MgCdZn2Te4 (Amm2); LAK; calculated VBM–CBM gap: 1.86 eV
HfTi7O16 (P1), +2% uniaxial strain along [001]; GFN1-xTB (tight binding); calculated Eg^dir: 2.032 eV
Ca2Nb2SnGe (No. 63), +1% [010] uniaxial strain, lateral dimensions fixed; PBEsol; calculated VBM–CBM gap: 0.00 eV
TiPtNi2Si4 (Pm); r2SCAN; length of lattice vector a: 5.424 Å; lattice parameter b: 3.411 Å; c lattice constant: 5.948 Å; volumetric mass density: 7.134 g/cm^3; mean NN distance: 2.348 Å; β angle of the conventional unit cell: 90.96 deg
MgSc2Fe (No. 123); PBEsol; formation energy from the elements: -0.16 eV/atom
InNbO4 (P2/c), -0.8% uniaxial strain along [100]; MACE-MPA-0 (machine-learned potential); V/N: 12.6 Å^3/atom [experiment: unstrained InNbO4 (P2/c): volume = 11.96 Å³/atom (diffraction)]
Ta8Si (I4/mmm); MACE-MPA-0 (machine-learned potential); formation energy from the elements: -0.09 eV/atom
PdSBr (No. 12), (001)-plane biaxial strain: +3%; GW (G0W0 from PBE); calculated Eg^dir: 1.813 eV
SmCo2P2 (I4/mmm), +0.8% uniaxial strain along [001]; BEEF-vdW; V/N: 14.9 Å^3/atom
Nb8Au (No. 139), +2% equibiaxial strain in (001), other strain components zero; GFN1-xTB (tight binding); strain-induced change in total energy: 10.53 meV atom⁻¹; avg. in-plane stress (+ = tension): 3.984 GPa
V5Pd2 (I4/mmm); PET-OMat-S (machine-learned potential) (remark: without LO-TO splitting); highest phonon wavenumber at q = 0 (without LO–TO splitting): 288 1/cm
CaOF (C2/m), +1.2% biaxial strain in the (001) plane; PBEsol+D3(BJ)-ATM; strain-induced change in total energy: 1.642 meV atom⁻¹; avg. in-plane stress (+ = tension): 1.709 GPa
MnFe5Pd2 (Pmmm); MACE-MPA-0 (machine-learned potential); formation energy from the elements: 0.07 eV/atom
CsLaOTe (No. 160); PBEsol; θD from elastic constants: 178.7 K
Mg4Zn4S7Se (No. 156); LDA; CBM effective mass: 0.18 m₀
CdAlInS2Te2 (No. 5); PBEsol+D3(BJ); formation energy from the elements: -0.57 eV/atom
Pt5Au (No. 65); TM; 589 nm reflectivity: 75.50 %; refractive index n (λ = 589 nm): 1.996; imaginary refractive index (589 nm): 4.859; refractive index n (λ = 193 nm): 1.617; imaginary refractive index (193 nm): 1.244
Pb2Cd2SnS5 (No. 107), (110)-plane biaxial strain: +0.5%; PBEsol; strain-induced change in total energy: 0.407 meV atom⁻¹; avg. in-plane stress (+ = tension): 0.700 GPa
MgSc2CSn (No. 123); MACE-MPA-0 (machine-learned potential) (remark: without LO-TO splitting); highest phonon wavenumber at q = 0 (without LO–TO splitting): 434 1/cm
TiCrNb16 (No. 12); PBEsol; V/N: 17.0 Å^3/atom
Pd9NiAg2 (No. 123), (001)-plane biaxial strain: -2%; r2SCAN (remark: doubtful); strain-induced change in total energy: 6.104 meV atom⁻¹; avg. in-plane stress (+ = tension): -3.456 GPa
SrAu5Zn (I-4m2); BLYP; formation energy from the elements: -0.52 eV/atom
SrMnCl4 (No. 10), 120° spiral magnetic order; LDA; magnetic moment per atom: 0.00 Bohr magnetons per atom
indium trihydride (No. 167), at p = 10 GPa; PBEsol+D3(BJ); DOS near EF (about ±0.2 eV): 0.053 states/eV per atom